1. Y$_{6}$AlC$_{2}$Pb [#123]: LDA volume 22.2 Å³/atom
2. cesium chromium oxide CsCr$_{2}$O$_{6}$ [#227]: PBE density of states within about 0.4 eV of the Fermi level 0.442 states/eV per atom, spin polarisation near the Fermi level 72.23 %, largest spin moment on one atom 0.571 μB
3. ordered In$_{0.5}$Al$_{0.5}$Sb [#115], pressure: 4 GPa: PBEsol theoretical smallest direct gap 1.159 eV
4. Pr3Co5Ga [Imma]: PBE lattice constant a 6.724 Å, lattice constant b 13.53 Å, lattice constant c 7.401 Å
5. AlBO$_{3}$ [#167], at the lattice parameters of GaBO$_{3}$: PBEsol shear modulus (Hill average) 110.7 GPa, Young's modulus (Hill average) 266.5 GPa, elastic constant C11 377.9 GPa, elastic constant C12 105.7 GPa, elastic constant C13 42.52 GPa
6. NbSSe [P-3m1]: vdW-DF-cx density of states within about 0.2 eV of the Fermi level 0.921 states/eV per atom
7. Ga2S3 [P-3m1], on the lattice of In2S3: PBE0 theoretical smallest direct gap 2.111 eV; vs experiment: unstrained Ga2S3 (monoclinic, Cc): band gap = 3.05 eV (single crystal, 300 K, thermoreflectance)
8. CuYOS [#160]: PBEsol (remark: doubtful) hole mass (harmonic mean over directions) 0.346 m_e
9. HfSnS$_{2}$Se$_{2}$ [#156], ε = -2.25% along [11$\bar{2}$0], all other strain components zero: r²SCAN+D3(BJ) energy relative to the unstrained cell 5.256 meV/atom, uniaxial stress, positive in tension -3.144 GPa
10. sodium copper bromide NaCu$_{2}$Br$_{3}$ [#63]: AM05 hole mass (harmonic mean over directions) 2.409 m_e
11. GeSi$_{2}$O$_{6}$ [#21]: PBE0 theoretical band gap 7.56 eV
12. ordered Na$_{0.5}$Li$_{0.5}$H [#123], +2% (001) biaxial strain, out-of-plane dimension fixed: PBE+D3(BJ) mean electron effective mass 0.46 m_e